{"formula": "orthorhombic InGa₅NSb₅", "sg": "No. 25", "xc": "PET-OMat-S (machine-learned potential)", "ΔE_f [eV atom⁻¹]": 0.05}
{"formula": "rhombohedral CoNiO₂", "sg": "No. 166", "case": "+1.5% uniaxial strain along [0001], other dimensions held", "xc": "DFT (PBEsol)", "net magnetic moment μ [μB per atom]": 0.25}
{"formula": "TiZn₂ Laves phase", "xc": "BLYP", "volume [Å³ per atom]": 15.3, "experimental value": "volume 15.19 Å³/atom (diffraction)"}
{"formula": "hexagonal lanthanum(III) oxide", "sg": "No. 191", "case": "started as P321", "xc": "GW (G₀W₀@PBE)", "calculated lowest direct band-gap energy E_dir [eV]": 3.143, "experimental value": "La2O3 (C-form, Ia-3): optical gap 5.6 eV (film, onset of strong absorption, UV absorption edge)"}
{"formula": "trigonal W₃NbS₇Se", "sg": "No. 156", "case": "+1% biaxial strain in the (0001) plane", "xc": "r²SCAN+D3(BJ)", "volume [Å³ per atom]": 18.9}
{"formula": "orthorhombic AuTe₂I", "sg": "No. 51", "case": "+1% uniaxial strain along [001]", "xc": "DFT (PBE)", "volume [Å³ per atom]": 32.4, "experimental value": "unstrained AuTe2I (Pmma): volume 30.24 Å³/atom (diffraction)"}
{"formula": "orthorhombic Hf₃Zr₄Sn", "sg": "No. 25", "xc": "MACE-MPA-0 (machine-learned potential)", "volume [Å³ per atom]": 22.7}
{"formula": "rhombohedral HfTa₂Nb₂Si₅", "sg": "No. 160", "xc": "SevenNet-0 (machine-learned potential)", "remark": "doubtful: it relaxed to a cell whose proportions differ from the given one's by over 8%", "volume [Å³ per atom]": 17.2}
{"formula": "orthorhombic Ti₂SiGe", "sg": "No. 47", "xc": "DFT-LDA", "volume [Å³ per atom]": 14.6}
{"formula": "orthorhombic Mo₂SeTe₃", "sg": "No. 44", "case": "+2% biaxial strain in the (010) plane", "xc": "rev-vdW-DF2", "energy difference ΔE with respect to the unstrained lattice [meV per atom]": 9.242, "mean in-plane stress σ_∥ (positive = tensile) [GPa]": 3.002}
{"formula": "WAl3N4", "sg": "P2/m", "xc": "PET-OMat-S (machine-learned potential)", "volume [Å³ per atom]": 9.2}
{"formula": "2H delafossite silver cobaltite", "case": "+0.75% biaxial strain in the (0001) plane", "xc": "r2SCAN meta-GGA", "remark": "without LO-TO splitting", "top zone-centre optical mode [cm^-1]": 673}
{"formula": "hexagonal HfZrNi₆", "sg": "No. 187", "xc": "PET-OMat-S (machine-learned potential)", "G_H [GPa]": 73.88, "Hill-averaged Young's modulus [GPa]": 194.7, "c11 [GPa]": 278.3, "c12 [GPa]": 127.4, "c13 [GPa]": 120.3, "c33 [GPa]": 308.6}
{"formula": "orthorhombic Zn₃S₂Se", "sg": "No. 44", "case": "-2% biaxial strain in the (010) plane", "xc": "DFT (PBEsol)", "wavenumber of the lowest-lying optical phonon at the Brillouin zone centre (negative if imaginary) [cm^-1]": 72.57, "ε_∞ (isotropic average)": 6.489, "n_avg (long-wavelength limit, mean over directions)": 2.547}
{"formula": "Ruddlesden–Popper Sr₃Co₂O₅Cl₂", "xc": "revTPSS", "net magnetic moment μ [μB per atom]": 0.29}
{"formula": "RbNaBi2O4", "sg": "C2", "xc": "DFT (PBE)", "mean bond length between the Na site and its 6 nearest neighbours [Å]": 2.774}
{"formula": "rhombohedral CdNiSe₂", "sg": "No. 160", "case": "+0.8% biaxial strain in the (0001) plane", "xc": "DFT (PBE)", "volume [Å³ per atom]": 24.3}
{"formula": "tetragonal Co₂NiIn", "sg": "No. 139", "xc": "r2SCAN meta-GGA", "net magnetic moment μ [μB per atom]": 0.97}
{"formula": "alpha-quartz SiO2", "sg": "P3221", "xc": "revPBE", "remark": "doubtful: it includes the strain energy of another functional's geometry", "energy difference ΔE with respect to the Ima2 phase [meV per atom]": -15.32}
{"formula": "cubic perovskite CsCdF3", "sg": "Pm-3m", "xc": "DFT (PBEsol)", "volume [Å³ per atom]": 17.7}
{"formula": "monoclinic WMo₃S₅Se₃", "sg": "No. 8", "case": "+0.75% biaxial strain in the (100) plane", "xc": "GFN1-xTB (tight binding)", "remark": "doubtful: it relaxed to a cell whose proportions differ from the given one's by over 8%", "volume [Å³ per atom]": 18.5}
{"formula": "orthorhombic PbMgSSe", "sg": "No. 25", "xc": "GLLB-SC", "remark": "doubtful", "m_h* (harmonic average over directions) [m_e]": 0.700}
{"formula": "Te", "sg": "P4/mmm", "xc": "PBE+D3(BJ)", "compression modulus [GPa]": 58, "experimental value": "Te (P3121): bulk modulus 23 GPa (measurement temperature between 1 and 300 K)"}
{"formula": "tetragonal CaPd₂As₂", "sg": "No. 139", "xc": "DFT (PBEsol)", "volume [Å³ per atom]": 18.6}